{"formula": "HfZrAs2", "sg": "P-3m1, trigonal", "xc": "r²SCAN", "bulk modulus K [GPa]": 130}
{"formula": "CuAl2O4", "sg": "I41/amd, tetragonal", "xc": "r²SCAN", "bulk modulus K [GPa]": 204}
{"formula": "La6As2PS3", "sg": "C2/m, monoclinic", "xc": "r²SCAN+rVV10", "bulk modulus K [GPa]": 80}
{"formula": "PdPt2Bi2", "sg": "R-3m, rhombohedral", "xc": "r²SCAN", "bulk modulus K [GPa]": 120}
{"formula": "rhombohedral Sb2Se3", "xc": "r²SCAN+rVV10", "bulk modulus K [GPa]": 36, "experiment": "Sb2Se3 (Pnma): bulk modulus = 30 GPa (powder, pressure-volume equation of state)"}
{"formula": "NaBaP3O9", "sg": "P212121", "xc": "r²SCAN", "bulk modulus K [GPa]": 39}
{"formula": "ScZr3N4", "sg": "Pm-3m", "xc": "r²SCAN", "bulk modulus K [GPa]": 254}
{"formula": "Nb2W8Mo", "sg": "C2/m", "xc": "r²SCAN", "bulk modulus K [GPa]": 286}
{"formula": "BaMg4Ge2", "sg": "P42/mnm, tetragonal", "xc": "r²SCAN", "bulk modulus K [GPa]": 46}
{"formula": "TmCuW2O8", "sg": "P2/c, monoclinic", "xc": "r²SCAN", "bulk modulus K [GPa]": 116}
{"formula": "Y3RuIr2", "sg": "P-3m1, trigonal", "xc": "r²SCAN", "bulk modulus K [GPa]": 134}
{"formula": "La8Ti", "sg": "I4/mmm, tetragonal", "xc": "r²SCAN", "bulk modulus K [GPa]": 26}
{"formula": "C16H20O", "sg": "P21", "xc": "r²SCAN+rVV10", "bulk modulus K [GPa]": 11}
{"formula": "Ni4Pt7", "sg": "P-1", "xc": "r²SCAN", "bulk modulus K [GPa]": 228}
{"formula": "NdMn2Si2", "sg": "I4/mmm, tetragonal", "xc": "r²SCAN", "bulk modulus K [GPa]": 92}
{"formula": "CrAs2", "sg": "Pnnm", "xc": "r²SCAN", "bulk modulus K [GPa]": 96}
{"formula": "Y4AsSe3", "sg": "Pm-3m, cubic", "xc": "r²SCAN", "bulk modulus K [GPa]": 85}
{"formula": "Nd2Zn17", "sg": "R-3m, rhombohedral", "xc": "r²SCAN", "bulk modulus K [GPa]": 92}
{"formula": "ZrNbB3", "sg": "Cmcm, orthorhombic", "xc": "r²SCAN", "bulk modulus K [GPa]": 257}
{"formula": "Ta5Al3B", "sg": "P63/mcm, hexagonal", "xc": "r²SCAN", "bulk modulus K [GPa]": 195}
{"formula": "CuAgAuZn", "sg": "F-43m", "xc": "r²SCAN", "bulk modulus K [GPa]": 134}
{"formula": "CsNa3P4O12·4H2O", "sg": "Imm2, orthorhombic", "xc": "r²SCAN", "bulk modulus K [GPa]": 30}
{"formula": "PbS3", "sg": "P21/m, monoclinic", "xc": "r²SCAN+rVV10", "bulk modulus K [GPa]": 20}
{"formula": "TiAs", "sg": "P63/mmc, hexagonal", "xc": "r²SCAN", "bulk modulus K [GPa]": 127}
{"formula": "Ta2Cu", "sg": "I4/mcm, tetragonal", "xc": "r²SCAN", "bulk modulus K [GPa]": 213}
{"formula": "MnIn2HfO6", "sg": "R3, rhombohedral", "xc": "r²SCAN+U", "bulk modulus K [GPa]": 169}
{"formula": "VWSn", "sg": "I4/mmm, tetragonal", "xc": "r²SCAN", "bulk modulus K [GPa]": 152}
{"formula": "LaAuZnGa2", "sg": "I-4m2, tetragonal", "xc": "r²SCAN", "bulk modulus K [GPa]": 91}
{"formula": "Ti3MnB4", "sg": "Pmmm, orthorhombic", "xc": "r²SCAN", "bulk modulus K [GPa]": 219}
{"formula": "Ti8C2N", "sg": "C2/m, monoclinic", "xc": "r²SCAN", "bulk modulus K [GPa]": 162}
{"formula": "Tl4Ta2S11", "sg": "P-1, triclinic", "xc": "r²SCAN+rVV10", "bulk modulus K [GPa]": 23}
{"formula": "BaMnFeF7", "sg": "C2/c, monoclinic", "xc": "r²SCAN+U", "bulk modulus K [GPa]": 68}